## full-Heusler InTiNi2
PBE+D3 results
magnetization M: 0.00 Bohr magnetons per atom

## C14 Laves phase Cr2Ti
revPBE results
elastic stiffness coefficient c33: 284 GPa
elastic stiffness coefficient c44: 57.6 GPa
elastic stiffness coefficient c66: 85.9 GPa

## K4GeP4S12 [C2/c, no. 15]
revPBE results
remark: it relaxed far from the starting structure
a-axis lattice constant: 14.119 Å
lattice parameter b: 8.484 Å
c: 25.197 Å
β angle: 106.47 °

## InCdCsTe3 [C2/c, no. 15], at the r2SCAN+rVV10 geometry
mTASK results
theoretical min. direct gap: 2.71 eV
experiment: band gap = 1.78 eV (monoclinic)

## BiTeI [P3m1, no. 156], at the r2SCAN+rVV10 geometry
r2SCAN+rVV10 with independent particles and HSE06's gap results
remark: at long wavelengths
refractive index: 3.36
linear birefringence: 0.220

## CdCs2Ge3Se8 [P212121, no. 19]
r2SCAN results
atomic volume: 33.0 A^3/atom
experiment: volume = 31.10 Å³/atom (293 K, diffraction)

## m-GaTe
OFR2 results
atomic volume: 30.2 A^3/atom
experiment: volume = 29.94 Å³/atom (diffraction)

## Be2C [Fm-3m, no. 225]
r2SCAN+D3 results
bulk modulus: 212 GPa

## rock-salt UN
B3LYP results
atomic volume: 15.7 A^3/atom
experiment: volume = 14.56 Å³/atom (diffraction)

## BiAgP2Se6 [R-3, no. 148]
vdW-DF3-opt2 results
a-axis lattice constant: 6.674 Å
c: 39.294 Å
experiment: a = 6.644, c = 39.636 Å (powder X-ray diffraction)

## VAlTe2O8 [P21/c, no. 14]
HSE06+D3 results
heat of formation: -1.85 eV/atom

## YB4 [P4/mbm, no. 127]
PBE0 results
atomic volume: 10.0 A^3/atom
experiment: volume = 10.16 Å³/atom (diffraction)